Experimentally, SnSeS (alloy, P-3m1) has a band gap of 1.59 eV (nanostructure, diffuse reflectance). According to HSE06, SnSeS in Pmn2<sub>1</sub> has a calculated bandgap energy of 1.37 eV.

According to r²SCAN, yavapaiite-type SrGeP<sub>2</sub>O<sub>8</sub> in C2/m has a calculated bandgap energy of 5.26 eV.

According to r²SCAN, the Mn-Pt-Cu compound MnPt<sub>12</sub>Cu<sub>3</sub> in P4/mmm has a calculated bandgap energy of 0.00 eV.

At the r²SCAN+rVV10 level, Cs2CuPdCl6 in I4/mmm shows a calculated bandgap energy of 0.00 eV.

At the HSE06 level, ScZrSe3 in C2/m shows a calculated bandgap energy of 0.00 eV.

According to HSE06, ThLa<sub>2</sub>PN<sub>5</sub> in I4/mcm has a calculated bandgap energy of 2.13 eV.

As measured, Cs3Sb (Fm-3m) has a band gap of 1.6 eV (DO3). According to HSE06, cubic Cs<sub>3</sub>Sb in Fm-3m has a calculated bandgap energy of 1.49 eV.

At the HSE06 level, the potassium gadolinium telluride KGdTe<sub>4</sub> in P4/nbm shows a calculated bandgap energy of 0.73 eV.

At the r²SCAN+U level, the silver copper fluoride Ag<sub>2</sub>CuF<sub>6</sub> in P2<sub>1</sub>/c shows a calculated bandgap energy of 1.03 eV.

According to r²SCAN, Cu<sub>2</sub>BaBS<sub>4</sub> in I-42m has a calculated bandgap energy of 0.00 eV.

At the HSE06 level, Cu3Se2 in R32 shows a calculated bandgap energy of 0.00 eV.

According to HSE06, RuTa3S8 in Imm2 has a calculated bandgap energy of 0.00 eV.